First-principles data

Compound, Symmetry, System, Theory, Remark, Atomic volume [Å³ per atom], experiment
GeTi3O8, "P312, no. 149", uniaxially strained by -1.5% along [0001], rigid-ion Morse (force field), doubtful, 22, -
SrTiO3 (strontium titanate), "Imma, no. 74", uniaxially strained by -1% along [100], CHGNet 0.3.0 (machine-learned potential), -, 12, unstrained SrTiO3 (Pm-3m): volume = 11.85 Å³/atom (diffraction)
ordered Si0.5Ge0.5, "C2/c, no. 15", at a pressure of 1.5 GPa, GFN1-xTB (tight binding), -, 23, -
O3-ScNaO2, -, uniaxially strained by +1.2% along [0001], PET-MAD-S 1.6+D3(BJ) (machine-learned potential), -, 11, unstrained ScNaO2 (R-3m): volume = 11.77 Å³/atom (diffraction)
Fe2ZnMgF10, "C2, no. 5", -, SevenNet-0 (machine-learned potential), not the ground state, 13, -
demicheleite-(Cl) (bismuth sulfochloride), "Pnma, no. 62", uniaxially strained by +1.5% along [001], optB88-vdW, -, 27, unstrained BiSCl (Pnma): volume = 25.79 Å³/atom (diffraction)
Cs4SnPBr3, P-6m2, -, PBEsol, -, 48, -
Pt4GeV, "P-6m2, no. 187", -2.4% (0001) biaxial strain, MACE-MPA-0 (machine-learned potential), -, 15, -
ZnSnO2, "R-3m, no. 166", -, rev-vdW-DF2, -, 15, -
B6N5P, R32, at 1 GPa, GFN1-xTB (tight binding), -, 10, -
cementite-type tricobalt carbide, -, uniaxially strained by -2.4% along [100], MACE-MPA-0 (machine-learned potential), -, 9, -
CrVSe2, "C2/m, no. 12", -1% (001) biaxial strain, PBE, -, 18, -